At the PET-OMat-S (machine-learned potential) level, PtCoGeSi (space group Pmc2₁, no. 26) shows a bulk modulus of 167 GPa.
According to PET-OMat-S+D3(BJ) (machine-learned potential), Sn₂ZrS₆ (space group P3̄1c, no. 163) has a bulk modulus of 39 GPa.
At the HSE06 level, ZnBaNaSb (space group F4̄3m, no. 216) (on the lattice of NaBaHgSb) shows a bulk modulus of 22 GPa.
According to PBEsol, RuFe₂Cr (space group I4/mmm, no. 139) (remark: doubtful) has a bulk modulus of 251 GPa.
According to r2SCAN+rVV10, Pt₂SnNbS₈ (space group P2/m, no. 10) has a bulk modulus of 44 GPa.
According to PET-OMat-S (machine-learned potential), GaTlRb₂Cl₆ (space group P4/mmm, no. 123) has a bulk modulus of 21 GPa.
At the PET-OMat-S (machine-learned potential) level, Ba5Sn (space group P4/mmm) shows a bulk modulus of 10 GPa.
According to LDA, ordered In₀.₅Ga₀.₅Sb (space group R3̄m, no. 166) has a bulk modulus of 63 GPa.
At the PET-OMat-S (machine-learned potential) level, Fe8CoNi (space group P3m1) shows a bulk modulus of 131 GPa.
According to HSE06, CMn₂ (space group P3̄m1, no. 164) has a bulk modulus of 122 GPa.
According to PBEsol, NbRu4Al3 (space group Cmmm) has a bulk modulus of 232 GPa.
According to PET-OMAD-S+D3(BJ) (machine-learned potential), NbSCl₂ (space group C2, no. 5) has a bulk modulus of 35 GPa.
According to SevenNet-l3i5 (machine-learned potential), FeGe₄S₂Te₃ (space group Cm, no. 8) has a bulk modulus of 30 GPa.
According to PET-OMat-S (machine-learned potential), Mn₅B₂ (space group C2/c, no. 15) has a bulk modulus of 198 GPa.
At the r2SCAN level, ZnPtY₂ (space group P4/mmm, no. 123) shows a bulk modulus of 85 GPa.
At the PET-MAD-S 1.6 (machine-learned potential) level, Rb2AsGeH (space group P21/m) shows a bulk modulus of 22 GPa.
According to MACE-MPA-0 (machine-learned potential), fcc rhodium metal has a bulk modulus of 298 GPa. Experiment gives it a bulk modulus of 264 GPa (fcc, ultrasound).
According to HSE06, AlNi₂Ti₃ (space group P4/mmm, no. 123) has a bulk modulus of 141 GPa.
According to PET-OMat-S (machine-learned potential), CdSnN2 (space group I41/amd) has a bulk modulus of 131 GPa.
According to PBEsol, lead(II) telluride (space group Cmcm, no. 63) has a bulk modulus of 43 GPa. In the lab, PbTe (rock salt, Fm-3m) shows a bulk modulus of 45.6 GPa (0 K, ultrasonic wave velocity in single crystal).
According to rigid-ion Morse (force field), BaSi4O9 (space group P-6c2) has a bulk modulus of 126 GPa.
At the PET-OMat-S (machine-learned potential) level, CoMo₈ (space group I4/mmm, no. 139) shows a bulk modulus of 231 GPa.
According to PET-OMAD-S (machine-learned potential), ZrTi5AlP2 (space group Amm2) has a bulk modulus of 129 GPa.
At the PBEsol level, Al₃CuIr₄ (space group Pmmm, no. 47) shows a bulk modulus of 251 GPa.